First-principles data

Within MACE-MPA-0 (machine-learned potential), ZrTiNbN3 [Imm2] ((001) plane strained biaxially by +1.6%, remaining dimensions unchanged) is found to have a ΔE vs. the undeformed cell of 9.893 meV per atom and a mean in-plane stress (negative in compression) of 8.674 GPa.
Within PBE+U, 6H-perovskite Ba3CoSb2O9 is found to have a lattice parameter a of 5.915 Å and a unit-cell edge length c of 14.68 Å. In the lab, Ba3CoSb2O9 (P63/mmc) shows a = 5.841 Å (6-layer polytype, 10 K, powder neutron diffraction).
Within MACE-MPA-0 (machine-learned potential), Ni2GeNb [Pmmn] is found to have an enthalpy of formation of -0.35 eV/atom.
Within GGA-PBEsol, hexagonal tungsten monocarbide [P-6m2] (+2.4% shear deformation between [1-100] and [11-20]) is found to have a lowest ω_opt(Γ) (< 0 if imaginary) of 590.6 cm^-1.
matlockite PbFCl [P4/nmm] was studied in DFT-LDA, where its B_0 equals 68 GPa.
Within PBEsol+D3(BJ), SrSn2 [P6/mmm] (keeping the SrGa2 lattice) is found to have a density of states N(E) averaged over approximately E_F ± 0.2 eV of 0.466 states/eV per atom.
Within MACE-MPA-0 (machine-learned potential), Ga8P2As3Sb3 [P3m1] is found to have a lowest ω_opt(Γ) (< 0 if imaginary) of 24.99 cm^-1.
ZrSnSe4 [P2/m] was studied in PBE+D3(BJ), where its lattice parameter a equals 5.980 Å, its cell length b equals 3.770 Å, its unit-cell edge length c equals 6.710 Å, its density ρ equals 5.776 g/cm³, its avg. NN distance r_NN equals 2.698 Å and its conventional-cell β equals 92.15 °.
Ge2TiSbTe5 [P3m1] was studied in rev-vdW-DF2, where its lattice parameter a equals 4.150 Å, its unit-cell edge length c equals 16.98 Å, its density ρ equals 6.247 g/cm³, its avg. NN distance r_NN equals 2.888 Å, its minimum first-shell coordination distance d_min of Te equals 2.828 Å and its first-shell Te bond distance (max.) equals 3.110 Å.
Within GGA-PBEsol, Sc2Pt8GaSb [R3m] (P = 12 GPa) is found to have a density of states N(E) averaged over approximately E_F ± 0.4 eV of 0.453 states/eV per atom.
AsPS3 [C2/m] was studied in optB88-vdW, where its calculated E_g (direct) equals 0.998 eV.
Within PBE+D3(BJ), AgAuI2 [P3m1] is found to have a calculated bandgap of 0.70 eV.